Simulation summary

1. rock-salt SrS in Fm-3m, Se substituting for S, 1 in 27: r2SCAN calculated widest gap near the Fermi level 2.905 eV, calculated gap between filled and empty levels 2.905 eV [experiment: undoped SrS (Fm-3m): band gap 4.1 eV]
2. KAgIn₂S₄ in No. 82, chlorine incorporated on the sulfur sublattice, with 25% chlorine: r2SCAN calculated widest gap near the Fermi level 0.577 eV, calculated gap between filled and empty levels 0.000 eV
3. WMo₃S₆Se₂ in No. 156: PBE0@PBE calculated widest gap near the Fermi level 1.674 eV, calculated gap between filled and empty levels 1.674 eV
4. 4H-ZnS, phosphorus incorporated on the sulfur sublattice (site 1 of 2), site fraction 1/16: HSE03 calculated widest gap near the Fermi level 2.798 eV, calculated gap between filled and empty levels 0.000 eV [experiment: undoped ZnS (4H, P63mc): band gap 3.85 eV]
5. CoNiTi₂O₆ in No. 146: PBEsol (remark: not the ground state) calculated widest gap near the Fermi level 0.373 eV, calculated gap between filled and empty levels 0.187 eV
6. Sc₃AlN₄ in No. 12, neutral scandium-site vacancy (site 1 of 2), simulation box of 32 atoms: WC calculated widest gap near the Fermi level 0.757 eV, calculated gap between filled and empty levels 0.000 eV
7. RbLiO in P63/mmc: SCAN calculated widest gap near the Fermi level 3.309 eV, calculated gap between filled and empty levels 3.309 eV
8. LuScTa₂O₈ in No. 5, neutral tantalum-site vacancy (site 2 of 2), simulation box of 24 atoms: HSEsol calculated widest gap near the Fermi level 2.855 eV, calculated gap between filled and empty levels 0.281 eV, net spin moment of the cell 5 μB, largest spin moment on one atom 1.148 μB
9. cubic BaZrO3 in Pm-3m, Al substituting for Zr, 1 in 8: PBE calculated widest gap near the Fermi level 3.211 eV, calculated gap between filled and empty levels 0.000 eV [experiment: undoped BaZrO3 (perovskite, Pm-3m): band gap 5.0 eV (powder, optical spectroscopy)]
10. β-cristobalite SiO₂ in No. 122, (001) biaxial strain, ε_∥ = +1%: PBE calculated widest gap near the Fermi level 5.641 eV, calculated gap between filled and empty levels 5.641 eV [experiment: unstrained SiO2 (quartz, P3121): band gap 9.0 eV (approximate)]
11. MgZn4O5 in I-4, neutral Mg-on-Zn antisite, 40-atom cell: PBEsol calculated widest gap near the Fermi level 1.227 eV, calculated gap between filled and empty levels 1.227 eV [experiment: Zn0.8Mg0.2O (alloy, wurtzite, P63mc): optical gap 3.75 eV (film, 300 K, nominal composition, Mg fraction 0.1725 by EDX, Tauc plot of absorption)]
12. spinel MgIn₂O₄, neutral magnesium-site vacancy, simulation box of 28 atoms: HSE06 calculated widest gap near the Fermi level 1.687 eV, calculated gap between filled and empty levels 1.449 eV, net spin moment of the cell 2 μB, largest spin moment on one atom 0.442 μB
13. In3Ga2P3As2 in Cm: HSE06@PBE calculated widest gap near the Fermi level 0.839 eV, calculated gap between filled and empty levels 0.839 eV
14. β-GaN, germanium incorporated on the gallium sublattice, site fraction 1/16: PBEsol calculated widest gap near the Fermi level 1.591 eV, calculated gap between filled and empty levels 0.000 eV [experiment: undoped GaN (sphalerite, F-43m): band gap 3.27 eV]
15. Na2SeO4 in Fddd, neutral O vacancy, 28-atom cell: HSEsol calculated widest gap near the Fermi level 4.587 eV, calculated gap between filled and empty levels 4.587 eV
16. ilmenite NaNbO₃, neutral sodium-site vacancy, simulation box of 40 atoms: PBEsol calculated widest gap near the Fermi level 4.024 eV, calculated gap between filled and empty levels 0.000 eV [experiment: undoped NaNbO3 (Pbcm): band gap 3.4 eV (approximate typical value)]